DFT results

Within DFT (r2SCAN), rocksalt zirconium carbide (Fm-3m, no. 225) (+2.4% (110) biaxial strain, out-of-plane dimension fixed) is found to have a mean distance to the nearest neighbour of 2.385 Å, a shortest distance from C to its first shell of neighbours of 2.385 Å and a longest distance from C to its first shell of neighbours of 2.413 Å.
IrCu2 intermetallic (P-3m1, no. 164) was studied in PET-OMAD-S (machine-learned potential), where its lowest optical phonon at the zone centre (negative if imaginary) equals 93.65 cm⁻¹.
Within BLYP, CsCl-type AuLi (Pm-3m) is found to have a bulk modulus of 45 GPa.
In2PAs (P-4m2) was studied in RPBE, where its volume equals 28.9 Å³/atom.
aluminum nitride (P6_3/mmc, no. 194) was studied in BLYP, where its bulk modulus equals 218 GPa. Measurements on AlN (hexagonal, P63mc) find a bulk modulus of 207.9 GPa.
Y2ScInN4 (yttrium scandium indium nitride) (Cm, no. 8) (biaxial ε∥ = -2%, (001) plane) was studied in PET-OMAD-S (machine-learned potential), where its volume equals 12.8 Å³/atom.
CsInCl4 (cesium indium chloride) (P4_2/nmc, no. 137) (-2.25% (001) biaxial strain, out-of-plane dimension fixed) was studied in DFT (PBEsol) (remark: doubtful), where its hole mass (harmonic mean over directions) equals 1.647 m_e.
Within DFT (PBE), chalcopyrite copper indium telluride (+2.25% (110) biaxial strain, out-of-plane dimension fixed) is found to have a mean distance to the nearest neighbour of 2.707 Å, a shortest distance from Te to its first shell of neighbours of 2.645 Å and a longest distance from Te to its first shell of neighbours of 2.909 Å.
tantalum phosphide (P-6m2, no. 187) was studied in PET-MAD-S 1.6 (machine-learned potential), where its lowest optical phonon at the zone centre (negative if imaginary) equals 345.3 cm⁻¹.
BaPbHfZrO6 (Pmmm, no. 47) (biaxial ε∥ = +3%, (001) plane) was studied in r2SCAN+rVV10, where its computed band gap equals 3.64 eV.
Within DFT (PBE), Li2CuCl3 (lithium copper chloride) (P-3m1, no. 164) is found to have a computed smallest direct gap of 2.576 eV.
Within DFT (PBE), V3Mn3C (Fd-3m) is found to have a volume of 11.3 Å³/atom.
MoRu intermetallic (P-6m2, no. 187) (at a pressure of 2.5 GPa) was studied in rev-vdW-DF2, where its volume equals 14.6 Å³/atom.
δ-lithium aluminum oxide was studied in TPSS, where its formation energy equals -2.80 eV/atom. Experimentally, LiAlO2 (γ, P41212) has a formation enthalpy of -1188.7 kJ/mol (298.15 K, solution calorimetry).
NiClI (R3m, no. 160) (at a pressure of 2 GPa) was studied in DFT (r2SCAN), where its net magnetic moment equals 0.67 μB/atom.
Within HSE06@PBE, a sheet of Sb2Te3 is found to have an ionization energy of 5.16 eV.
ordered Sn0.75Si0.25O2 (R-3, no. 148) was studied in optB88-vdW (remark: doubtful: the k-points may have missed a band edge, or a crossing of bands), where its hole mass (harmonic mean over directions) equals 3.425 m_e.
calcium carbonate (Pnma, no. 62) (biaxial ε∥ = +0.8%, (001) plane) was studied in PBE+D3, where its computed smallest direct gap equals 4.745 eV.
Within rigid-ion Morse (force field), Zn2ZrTiO6 (zinc zirconium titanium oxide) (C2/m, no. 12) (+2% (001) biaxial strain, out-of-plane dimension fixed) is found to have an energy relative to the unstrained cell of 11.41 meV/atom and a mean in-plane stress, positive in tension of 7.060 GPa.
VO2 (I4/mmm) was studied in DFT (PBEsol), where its volume equals 23.1 Å³/atom. In the lab, VO2 (P21/c) shows a volume of 9.79 Å³/atom (diffraction).
ordered W0.5Mo0.5N (Pmma, no. 51) was studied in DFT (PBE) (remark: doubtful: the cells may differ in a second way, such as a distortion that only some of them made, so their differences needn't come from the stated change), where its density of states within about 0.4 eV of the Fermi level equals 0.446 states/eV per atom and its energy relative to the Cm order equals 8.262 meV/atom.
CsSb2 (cesium antimonide) (Fd-3m, no. 227) was studied in DFT (r2SCAN), where its bulk modulus equals 32 GPa.
Within SevenNet-0 (machine-learned potential), NiBi2SnO6 (nickel bismuth tin oxide) (R3, no. 146) is found to have a volume of 13.6 Å³/atom.
Within DFT (r2SCAN), CoFe intermetallic (Cmmm, no. 65) is found to have a density of states within about 0.2 eV of the Fermi level of 0.454 states/eV per atom, a mean Fermi velocity of 5.810 10⁵ m/s, a spin polarisation near the Fermi level of -46.95 % and a largest spin moment on one atom of 2.982 μB. Experiment gives Fe0.5Co0.5 (alloy) an ordered moment of 2.9 μB (for Fe, neutron diffraction).
Within PET-MAD-S 1.6 (machine-learned potential), ordered InP0.5Sb0.5 (P-4m2, no. 115) is found to have a formation energy of -0.25 eV/atom.
Within GLLB-SC, Cs2AgYCl6 (Fm-3m) is found to have a hole mass (harmonic mean over directions) of 0.946 m_e.
Within DFT (PBE), Nb2CoNi intermetallic (Pmmm, no. 47) is found to have a computed band gap of 0.00 eV.
Within DFT (PBEsol), α-gallium nitride is found to have a volume of 11.4 Å³/atom. When it is measured, the volume is 11.52 Å³/atom (diffraction).
Within HSE06@PBE, KLaBiTaO6 (P4mm, no. 99) is found to have a computed band gap of 2.99 eV.
Within hybrid DFT (HSE06), ordered Si0.5Ge0.5 (Cm, no. 8) is found to have a computed band gap of 1.13 eV. Measurements on Si0.5Ge0.5 (alloy, amorphous) find an optical gap of 1.45 eV (film, hydrogenated a-Si,Ge:H, about 50 at.% Ge, glow discharge, Tauc plot).
Within DFT (PBE), ScInN2 (C2/m) (+3% biaxial strain in the (001) plane, other dimensions held) is found to have a computed band gap of 0.92 eV.
ordered Cs0.5Rb0.5Cl (P4/mmm, no. 123) was studied in PBE+D3(BJ), where its mean electron effective mass equals 0.38 m_e.